Task: estimate the r²SCAN+rVV10 result for SrCd2Sb2 in P-3m1 (temperature: 300).
Answer: phonon thermal conductivity along the c axis at 300 K from r2SCAN Boltzmann transport calculations 1.95 W m-1 K-1
Experimentally, SrCd2Sb2 (P-3m1) has a thermal conductivity of 2 W/(m K) (polycrystal, 300 K, less the electrons' part).